{"formula": "NiTiGe2", "sg": "Pmn2_1, no. 31", "case": "under biaxial strain of -1.5% in the (001) plane", "xc": "DFT (LDA)", "density of states within about 0.2 eV of the Fermi level [states/eV per atom]": 0.388, "energy relative to the unstrained cell [meV/atom]": 5.108, "mean in-plane stress, positive in tension [GPa]": -4.229}
{"formula": "FePd", "sg": "Pm-3m, no. 221", "xc": "WC", "remark": "not the ground state", "density of states within about 0.2 eV of the Fermi level [states/eV per atom]": 1.450, "mean Fermi velocity [10⁵ m/s]": 2.829, "spin polarisation near the Fermi level [%]": -82.83, "largest spin moment on one atom [μB]": 2.988, "measured": "FePd (CuAuI type, P4/mmm): ordered moment 2.85 μB (for Fe)"}
{"formula": "Ga2NP", "sg": "P3m1", "xc": "rev-vdW-DF2", "density of states within about 0.2 eV of the Fermi level [states/eV per atom]": 0.086}
{"formula": "Ti3Zr2N5", "sg": "C2/m, no. 12", "xc": "DFT (LDA)", "density of states within about 0.2 eV of the Fermi level [states/eV per atom]": 0.384}
{"formula": "In", "sg": "I4/mmm, no. 139", "xc": "WC", "density of states within about 0.2 eV of the Fermi level [states/eV per atom]": 0.444, "mean Fermi velocity [10⁵ m/s]": 15.26, "Drude plasma energy (mean over directions) [eV]": 10.71, "Drude plasma energy (in the basal plane) [eV]": 10.86, "Drude plasma energy (along c) [eV]": 10.38, "resistivity times mean free path, ρλ (mean over directions) [10⁻¹⁶ Ω m²]": 7.032, "measured": "plasma energy 10.9 eV (unrestricted Drude plus two-Lorentz fit)"}
{"formula": "NiFe", "sg": "P-6m2, no. 187", "xc": "rVV10", "density of states within about 0.2 eV of the Fermi level [states/eV per atom]": 0.929, "mean Fermi velocity [10⁵ m/s]": 3.136, "spin polarisation near the Fermi level [%]": -54.05, "largest spin moment on one atom [μB]": 2.475, "measured": "Fe0.5Ni0.5 (alloy, Fm-3m): ordered moment 2.6 μB (for Fe, neutron diffraction and magnetometry)"}
{"formula": "Sn", "sg": "Cmmm, no. 65", "xc": "DFT-PBE", "remark": "doubtful", "density of states within about 0.2 eV of the Fermi level [states/eV per atom]": 0.595}
{"formula": "rocksalt CeC", "case": "same cell size and shape as CeN", "xc": "PBE+D3", "density of states within about 0.2 eV of the Fermi level [states/eV per atom]": 0.868}
{"formula": "LuDyFe4", "sg": "F-43m", "case": "+2.4% biaxial strain in the (001) plane, other dimensions held", "xc": "DFT-PBEsol", "density of states within about 0.2 eV of the Fermi level [states/eV per atom]": 2.152, "spin polarisation near the Fermi level [%]": 52.51, "largest spin moment on one atom [μB]": 5.025, "energy relative to the unstrained cell [meV/atom]": 13.36, "mean in-plane stress, positive in tension [GPa]": 5.892}
{"formula": "PbSnGe2", "sg": "Pmn2_1, no. 31", "case": "under biaxial strain of -1% in the (001) plane", "xc": "LAK", "density of states within about 0.2 eV of the Fermi level [states/eV per atom]": 0.051}
{"formula": "FePt3", "sg": "Pm-3m, no. 221", "case": "same cell size and shape as Co3Fe", "xc": "DFT-PBE", "density of states within about 0.2 eV of the Fermi level [states/eV per atom]": 1.085, "mean Fermi velocity [10⁵ m/s]": 3.735, "spin polarisation near the Fermi level [%]": -31.05, "largest spin moment on one atom [μB]": 2.411, "measured": "unstrained FePt3 (Cu3Au type, Pm-3m): ordered moment 3.3 μB (for Fe, atomically ordered, neutron diffraction)"}
{"formula": "NiAu", "sg": "C2/m", "case": "-3% biaxial strain in the (100) plane, other dimensions held", "xc": "DFT-PBE", "density of states within about 0.2 eV of the Fermi level [states/eV per atom]": 1.158, "spin polarisation near the Fermi level [%]": -62.07, "largest spin moment on one atom [μB]": 0.435, "energy relative to the unstrained cell [meV/atom]": 37.38, "mean in-plane stress, positive in tension [GPa]": -15.33}
{"formula": "Ti3HfSi2Ge2", "sg": "Pm, no. 6", "case": "external pressure of 1.5 GPa", "xc": "vdW-DF-cx", "density of states within about 0.2 eV of the Fermi level [states/eV per atom]": 0.283}
{"formula": "AgAu4Sn", "sg": "P-6m2", "xc": "DFT-PBE", "density of states within about 0.2 eV of the Fermi level [states/eV per atom]": 0.235}
{"formula": "AlCrTaC", "sg": "P-3m1, no. 164", "case": "external pressure of 5 GPa", "xc": "DFT-r2SCAN", "density of states within about 0.2 eV of the Fermi level [states/eV per atom]": 0.367}
{"formula": "Ti2Sr2P2OF2", "sg": "I4/mmm, no. 139", "xc": "DFT-r2SCAN", "density of states within about 0.2 eV of the Fermi level [states/eV per atom]": 0.377}
{"formula": "CoPt3Al6", "sg": "P3m1", "case": "+0.8% biaxial strain in the (0001) plane", "xc": "LAK", "density of states within about 0.2 eV of the Fermi level [states/eV per atom]": 0.318}
{"formula": "MnVZr", "sg": "Imma, no. 74", "case": "same cell size and shape as ZrNbMn", "xc": "DFT-PBE", "remark": "doubtful", "density of states within about 0.2 eV of the Fermi level [states/eV per atom]": 0.819, "spin polarisation near the Fermi level [%]": 15.69, "largest spin moment on one atom [μB]": 1.921}
{"formula": "Ti2Hf2CN3", "sg": "Cm, no. 8", "case": "+1.6% (001) biaxial strain, out-of-plane dimension fixed", "xc": "revTPSS", "density of states within about 0.2 eV of the Fermi level [states/eV per atom]": 0.366}
{"formula": "CuMgCaO3", "sg": "Imm2, no. 44", "xc": "RPBE+D3", "density of states within about 0.2 eV of the Fermi level [states/eV per atom]": 0.119}
{"formula": "CaGa2", "sg": "P63/mmc", "case": "at 0.5 GPa", "xc": "DFT-r2SCAN", "density of states within about 0.2 eV of the Fermi level [states/eV per atom]": 0.088}
{"formula": "SrCaRuO4", "sg": "I4mm", "xc": "DFT-r2SCAN", "density of states within about 0.2 eV of the Fermi level [states/eV per atom]": 0.458}
{"formula": "delta-SnAu", "sg": "P6_3/mmc, no. 194", "xc": "PBE+D3(BJ)", "density of states within about 0.2 eV of the Fermi level [states/eV per atom]": 0.312, "mean Fermi velocity [10⁵ m/s]": 11.59}
{"formula": "LiCaGa", "sg": "P-6m2", "case": "-0.8% biaxial strain in the (0001) plane", "xc": "DFT-PBEsol", "density of states within about 0.2 eV of the Fermi level [states/eV per atom]": 0.860, "energy relative to the unstrained cell [meV/atom]": 0.742, "mean in-plane stress, positive in tension [GPa]": -0.665}
{"formula": "ScGe2GaTe5", "sg": "P3m1", "case": "-1% biaxial strain in the (0001) plane", "xc": "DFT (LDA)", "density of states within about 0.2 eV of the Fermi level [states/eV per atom]": 0.399}
{"formula": "α-SnO", "sg": "P4/nmm", "case": "+1.6% biaxial strain in the (100) plane", "xc": "DFT (LDA)", "density of states within about 0.2 eV of the Fermi level [states/eV per atom]": 0.045, "energy relative to the unstrained cell [meV/atom]": 0.967, "mean in-plane stress, positive in tension [GPa]": 0.568}
{"formula": "TiGe2TaO6", "sg": "P4/mmm, no. 123", "xc": "DFT (LDA)", "density of states within about 0.2 eV of the Fermi level [states/eV per atom]": 0.320}
{"formula": "Ge2Bi2O5", "sg": "P-3m1, no. 164", "xc": "PW91", "density of states within about 0.2 eV of the Fermi level [states/eV per atom]": 0.084}
{"formula": "BaSrZrNbO6", "sg": "F-43m", "case": "+1.6% biaxial strain in the (110) plane, other dimensions held", "xc": "RPBE", "density of states within about 0.2 eV of the Fermi level [states/eV per atom]": 0.217}
{"formula": "L12 Zn3Ti", "case": "-1% uniaxial deformation along [110]", "xc": "WC", "density of states within about 0.2 eV of the Fermi level [states/eV per atom]": 0.759, "mean Fermi velocity [10⁵ m/s]": 3.543}
{"formula": "SiIn", "sg": "I-4m2, no. 119", "case": "external pressure of 1 GPa", "xc": "DFT-PBEsol", "density of states within about 0.2 eV of the Fermi level [states/eV per atom]": 0.468, "mean Fermi velocity [10⁵ m/s]": 10.49}
{"formula": "Lu", "sg": "P63/mmc", "xc": "optB88-vdW", "density of states within about 0.2 eV of the Fermi level [states/eV per atom]": 1.621, "mean Fermi velocity [10⁵ m/s]": 3.272}